DFT results

| Formula | Space group | Case | Method | Remark | Result | observed |
|---|---|---|---|---|---|---|
| monoclinic ReMo3S7Te | #8 | +2.25% biaxial strain in the (100) plane | PBE+D3(BJ) | - | average volume per atom 18.5 Å^3/atom | - |
| triclinic MnCr3Li4O8 | #2 | - | PBE+U | - | lattice parameter a 5.850 Å; cell length b 5.901 Å; lattice parameter c 5.934 Å | - |
| orthorhombic LiCsO | #63 | - | rSCAN | - | direction-averaged hole mass mh (harmonic mean) 3.228 m₀ | - |
| Mo4Se5S3 | Cm | -0.5% uniaxial strain along [010] | rev-vdW-DF2 | doubtful | electron effective mass 0.62 m₀ | - |
| trigonal ordered Cd0.5Zn0.5S | #156 | +2.4% biaxial strain in the (10-10) plane | DFT-r2SCAN | - | calculated band gap 1.47 eV | - |
| AlB2-type hafnium diboride | #191 | +2.4% biaxial strain in the (0001) plane, other dimensions held | PW91 | - | lowest optical phonon frequency at Γ (imaginary shown as negative) 410.3 cm⁻¹ | - |
| monoclinic ScYN2 | #12 | +3% biaxial strain in the (001) plane | PET-MAD-S 1.6+D3(BJ) (machine-learned potential) | - | average volume per atom 13.5 Å^3/atom | - |
| tetragonal Hf2ZrSr3O9 | #123 | -2.25% biaxial strain in the (110) plane, other dimensions held | DFT-PBEsol | - | E_strain 19.42 meV atom⁻¹; average in-plane normal stress (+ tensile, − compressive) -10.18 GPa | - |
| monoclinic yttrium orthoniobate | #14 | - | DFT-r2SCAN | - | theoretical density 5.187 g/cm^3; average nearest-neighbor distance ⟨dNN⟩ 2.010 Å; lattice parameter a 5.836 Å; cell length b 4.970 Å; lattice parameter c 5.786 Å; lattice parameter β (conventional cell) 110.3 degrees | YNbO4 (β-fergusonite, C2/c): density = 5.57 g/cm³ (calculated from cell) |
| trigonal AlB2P3 | #156 | -0.5% uniaxial strain along [0001] | DFT-PBE | - | average volume per atom 14.5 Å^3/atom | - |
| rhombohedral SnCu2Ag | #166 | at 4.5 GPa | PBEsol+D3(BJ) | - | density of states N(E) averaged over approximately EF ± 0.2 eV 0.226 states/eV per atom | - |
| hexagonal Co9Mg2Sr | #194 | - | DFT-PBE | - | lattice parameter a 4.976 Å; lattice parameter c 15.65 Å | - |
| Ruddlesden–Popper Ti2Sr3O7 | #139 | - | PET-OMat-S (machine-learned potential) | - | average volume per atom 13.3 Å^3/atom | volume = 12.92 Å³/atom (diffraction) |
| trigonal Ge3ZrSn2O9 | #164 | - | DFT (LDA) | - | calculated band gap 1.84 eV | - |
| rhombohedral AlAg | #166 | +1.6% uniaxial strain along [0001] | PW91 | - | density of states N(E) averaged over approximately EF ± 0.2 eV 0.333 states/eV per atom; mean Fermi velocity ⟨vF⟩ 10.22 10⁵ m/s | - |
| trigonal ReAl2 | #164 | - | DFT-PBE | doubtful: it includes the strain energy of another functional's geometry | enthalpy of formation -0.12 eV per atom | - |